First-principles data

Calculations on NaLiTa2O6 in R3 with HSE06@PBE yield a computed smallest direct gap of 5.237 eV. With r2SCAN, we obtain for titanium zirconium oxide (TiZr2O6) in Immm, orthorhombic (at a pressure of 1.5 GPa) a computed smallest direct gap of 2.178 eV. With PBE, we obtain for wurtzite AlAs in P63mc a computed smallest direct gap of 1.684 eV. As measured, AlAs (zinc blende, F-43m) has a smallest direct gap of 2.9 eV (photoresponse of surface barrier contact). With PBE+D3(BJ), we obtain for In3GaSe4 in Cm a computed smallest direct gap of 0.324 eV. Calculations on strontium calcium oxide (SrCaO2) in R-3m, rhombohedral (-2.4% uniaxial strain parallel to [0001]) with HSE06+D4 yield a computed smallest direct gap of 5.167 eV. With optB88-vdW, we obtain for cubic BaZrO3 a computed smallest direct gap of 3.408 eV. When it is measured, the smallest direct gap is 4.86 eV (cubic perovskite, UV-visible transmittance). With PBEsol, we obtain for Mo2WO9 in P-3m1 (remark: doubtful: the gap is so narrow that the bands may be crossed or inverted) a computed smallest direct gap of 0.298 eV. Calculations on a nanosheet of molybdenum sulfide (MoS2) (-1.6% in-plane uniaxial strain perpendicular to the shortest lattice vector) with PW91 yield a computed smallest direct gap of 1.752 eV. With LDA, we obtain for a nanosheet of hafnium sulfide (HfS2) (+3% in-plane uniaxial strain perpendicular to the shortest lattice vector) a computed smallest direct gap of 1.646 eV. Calculations on InAl3B2N6 in Cm, monoclinic with r2SCAN+rVV10 yield a computed smallest direct gap of 1.407 eV. Calculations on Sr2SeSO2 in Cc, monoclinic (+3% isotropic strain within the (001) plane) with HSE06@PBE yield a computed smallest direct gap of 2.572 eV. Calculations on a nanosheet of GeS with GLLB-SC yield a computed smallest direct gap of 3.261 eV. With HSE06, we obtain for a sheet of GeSc2Te4 a computed smallest direct gap of 1.662 eV. Calculations on indium telluride (InTe) in P-6m2, hexagonal with PBE0 yield a computed smallest direct gap of 1.404 eV. In experiments on InTe (tetragonal TlSe-type, I4/mcm), the band gap is 0.4 eV (77 K, scanning tunnelling spectroscopy). Calculations on KRbAl2Ge2O8 in P3, trigonal with HSE06 yield a computed smallest direct gap of 5.476 eV. With PBE0, we obtain for strontium magnesium nitride (SrMg2N2) in P-3m1, trigonal (-1.2% isotropic strain within the (0001) plane) a computed smallest direct gap of 3.510 eV. With HSE06@PBE, we obtain for alpha-LiAlO2 in R-3m, rhombohedral (+1.5% isotropic strain within the (0001) plane) a computed smallest direct gap of 8.011 eV. Calculations on zirconium titanium oxide (ZrTi3O8) in C222, orthorhombic (+1.2% shear deformation between [100] and [010]) with HSE06 (remark: doubtful: the cells may differ in a second way, such as a distortion that only some of them made, so their differences needn't come from the stated change) yield a computed smallest direct gap of 3.784 eV. Calculations on HfSi2O6 in C222, orthorhombic with PBE yield a computed smallest direct gap of 5.271 eV. With HSE06@PBE, we obtain for aluminum tantalum oxide (AlTaO4) in C2/m, monoclinic a computed smallest direct gap of 6.325 eV. Calculations on Si in I-43m (+1.2% uniaxial strain along [001]) with PW91 yield a computed smallest direct gap of 1.496 eV. Experiment gives unstrained Si (Fd-3m) a smallest direct gap of 3.4 eV (298 K, at Γ). With HSE06@PBE, we obtain for a nanosheet of BiSbS3 (-0.75% in-plane uniaxial strain perpendicular to the shortest lattice vector) a computed smallest direct gap of 1.683 eV. With GW (G₀W₀@PBEsol), we obtain for potassium lithium tin nitride (KLiSnN2) in P-4m2, tetragonal (+0.5% isotropic strain within the (100) plane) a computed smallest direct gap of 1.375 eV. With PBE, we obtain for Zr3Si3N8 in R3, rhombohedral (+1% uniaxial strain parallel to [0001]) a computed smallest direct gap of 2.437 eV.